Simulation summary

crystal  space group  system  functional  remark  result  experimental value
Tb7Cu2Te2 (terbium copper telluride)  Imm2  -  HSE06  4f moments left out; the magnetic order is undecided  magnetic moment 0.14 μB per atom  -
Ti2GaGe3  Amm2  -  linear response in r2SCAN  -  electron-phonon coupling λ in r2SCAN, with any correction for spin-orbit coupling 0.22  -
ReSi  P213  (210) surface  r²SCAN  -  surface energy 2.62 J/m²  -
La5N4H  C2/m  -  r2SCAN+rVV10  -  density 6.82 g/cm³; energy above competing phases 2 meV/atom; cohesive energy 5.69 eV/atom; states at Fermi level 0.32 per eV per atom  -
CuCdSeI  Pna2_1  -  r2SCAN+rVV10  -  magnetic moment 0.00 μB per atom  -
C2F6  C2/m  -  a learned potential, harmonic, on a structure that the potential relaxed and DFT didn't  -  lowest optical phonon at Γ (negative if imaginary) by a learned potential 25 cm⁻¹; highest phonon at Γ without the LO shift by a learned potential 1448 cm⁻¹; lowest phonon among the waves that double the cell (negative if imaginary) by a learned potential 9 cm⁻¹; most imaginary phonon (negative, or 0 if there is none) by a learned potential 0 cm⁻¹; top of the phonon spectrum by a learned potential 1449 cm⁻¹; mean phonon frequency by a learned potential 558 cm⁻¹  -
Sc3SiS2  Immm  -  r²SCAN  -  phonon-limited resistivity at 300 K along the best direction in r2SCAN, with any correction for spin-orbit coupling 15.45 μΩ cm  -
BaAl12O19 (barium aluminum oxide)  P6_3mc  -  r²SCAN  -  formation energy -3.31 eV per atom  -
LaOBr  P4/nmm  -  HSE06  -  computed least direct gap 5.30 eV  band gap = 5.35 eV (powder, diffuse reflectance)
Mo3Os2C (molybdenum osmium carbide)  P4_132  (310) face  r²SCAN  -  work function 4.60 eV  -
intermetallic Sc2Ni2Zn  Immm  -  linear response in r2SCAN  -  electron-phonon coupling λ 0.33  -
L12 FePd3(100)  -  -  r²SCAN  -  surface energy 1.85 J/m²  -
antiperovskite Sc3SnC  -  -  r²SCAN  -  formation energy -0.89 eV per atom  -
Ga4TeSe3  P63mc  -  DD-r2SCANH with spin-orbit coupling  -  computed band gap 1.51 eV  -
Mn2CoAl2B2 (manganese cobalt aluminum boride)  Cmmm  (101) face  r²SCAN  -  work function 4.78 eV  -
Th6PdC4 (thorium palladium carbide)  Cmcm  -  Boltzmann equation in r2SCAN  -  share of the lattice thermal conductivity that is tunnelling between modes in r2SCAN at 300 K 7.15 %; mean width of the phonons, as a share of their frequency, in r2SCAN at 300 K 2.3 %  -